Crystal & Case & observed & Functional & Volume [Å³ per atom] \\
\hline
dhcp aluminium & under an applied pressure of 6 GPa & Al (Fm-3m) at ambient pressure: volume 16.60 Å³/atom (diffraction) & LDA & 15.0 \\